{"formula": "VMoO5", "sg": "P4/n", "xc": "rVV10", "spin moment at the V site [Bohr magnetons]": 0.52, "measured": "ordered moment = 0.41 μB (for V, 2 K, neutron powder diffraction)"}